{"formula": "tetragonal SrCu2S2", "sg": "I4/mmm", "xc": "r2SCAN", "calculated bandgap [eV]": 1.4}
{"formula": "CuHg2GaSe4", "sg": "I-4", "case": "+2.25% shear strain between [110] and [001]", "xc": "LDA", "calculated bandgap [eV]": 0.0}
{"formula": "wurtzite BeO", "case": "external pressure of 2 GPa", "xc": "PBEsol+D3", "calculated bandgap [eV]": 7.5, "measured": "BeO (wurtzite, P63mc) at ambient pressure: band gap = 10.59 eV"}
{"formula": "tetragonal MgY2Rh", "sg": "P4/mmm", "xc": "HISS", "calculated bandgap [eV]": 0.0}
{"formula": "Heusler HfNi2Ga", "xc": "HSE06", "calculated bandgap [eV]": 0.0}
{"formula": "monoclinic CdMg3S2Te2", "sg": "Pm", "case": "(001) plane strained biaxially by +1.5%", "xc": "HISS", "calculated bandgap [eV]": 2.3}
{"formula": "rocksalt GaTe", "sg": "Fm-3m", "case": "[001]–[110] shear strain: +2.25%", "xc": "HSE06", "calculated bandgap [eV]": 0.0, "measured": "unstrained GaTe (monoclinic layered, C2/m): band gap = 1.66 eV (photoluminescence)"}
{"formula": "monoclinic AlBN2", "sg": "Cm", "case": "(100) plane strained biaxially by +0.5%", "xc": "r2SCAN+rVV10", "calculated bandgap [eV]": 3.4}
{"formula": "tetragonal KInTe2", "sg": "I4/mcm", "case": "lattice parameters set to TlInTe2 values", "xc": "M05-2X", "calculated bandgap [eV]": 3.9}
{"formula": "tetragonal Hf3Cu2", "sg": "I4/mmm", "case": "external pressure of 4 GPa", "xc": "HISS", "calculated bandgap [eV]": 0.0}
{"formula": "trigonal Au3O", "sg": "P-31m", "xc": "HSEsol", "calculated bandgap [eV]": 0.0}
{"formula": "rhombohedral CdZn3O4", "sg": "R-3m", "case": "lattice parameters set to MgZn3O4 values", "xc": "HSE06", "calculated bandgap [eV]": 2.3, "measured": "CdZn3O4 (alloy, P63mc): band gap = 2.46 eV (film, near-band-edge luminescence)"}
{"formula": "TiW5Sb2", "sg": "P-4m2", "xc": "r2SCAN", "calculated bandgap [eV]": 0.0}
{"formula": "orthorhombic HfZrB4", "sg": "Immm", "xc": "HSE06", "calculated bandgap [eV]": 0.0}
{"formula": "cubic TiNiCo4", "sg": "F-43m", "xc": "PBEsol+SOC", "calculated bandgap [eV]": 0.0}
{"formula": "orthorhombic InOCl", "sg": "Pmmn", "xc": "HSE06+D3(BJ)", "calculated bandgap [eV]": 4.1}
{"formula": "rhombohedral Ga4P3Bi", "sg": "R3m", "xc": "LDA", "calculated bandgap [eV]": 0.0}
{"formula": "orthorhombic CN", "sg": "Pnnm", "case": "under uniaxial strain of +1% in the [010] direction", "xc": "WC", "calculated bandgap [eV]": 3.9}
{"formula": "tetragonal BaCd2AuZn", "sg": "I4mm", "xc": "HISS", "calculated bandgap [eV]": 0.0}
{"formula": "K3NaO2", "sg": "P-4m2", "xc": "HSEsol", "calculated bandgap [eV]": 2.9}
{"formula": "orthorhombic Tl2Na2TiTe4", "sg": "C222", "case": "lattice parameters set to Cs2Na2TiTe4 values", "xc": "r2SCANh", "calculated bandgap [eV]": 2.1}
{"formula": "trigonal CaInAlGe2", "sg": "P3m1", "xc": "MS0", "calculated bandgap [eV]": 0.0}
{"formula": "tetragonal MgAs2", "sg": "I4_122", "case": "external pressure of 1 GPa", "xc": "mBEEF", "calculated bandgap [eV]": 1.5}
{"formula": "cubic Zn6GeO8", "sg": "Fm-3m", "xc": "LDA", "calculated bandgap [eV]": 1.3}
{"formula": "B1 ZnO", "xc": "QSGW", "calculated bandgap [eV]": 3.8, "measured": "ZnO (phase not stated): band gap = 3.37 eV (bulk literature value)"}
{"formula": "monoclinic In2GaAs2P", "sg": "Cm", "xc": "HISS", "calculated bandgap [eV]": 1.2}
{"formula": "tetragonal K4IClBr2", "sg": "I-4", "case": "(001) plane strained biaxially by +0.75%", "xc": "GW (G0W0 from r2SCAN)", "calculated bandgap [eV]": 6.8}
{"formula": "orthorhombic HfZr3N2", "sg": "Amm2", "xc": "AM05", "calculated bandgap [eV]": 0.0}
{"formula": "tetragonal KAgAl2S4", "sg": "I-42m", "xc": "GW (G0W0 from PBEsol)", "calculated bandgap [eV]": 3.1}
{"formula": "CuMg2GaS4", "sg": "I-4", "xc": "MVS", "calculated bandgap [eV]": 2.6}
{"formula": "cubic Ca2AuGa", "sg": "Fm-3m", "xc": "PBEsol+D3", "calculated bandgap [eV]": 0.0}
{"formula": "rhombohedral Zn2SeS", "sg": "R3m", "xc": "HSE06", "remark": "doubtful: the cell may not be fully relaxed", "calculated bandgap [eV]": 0.7}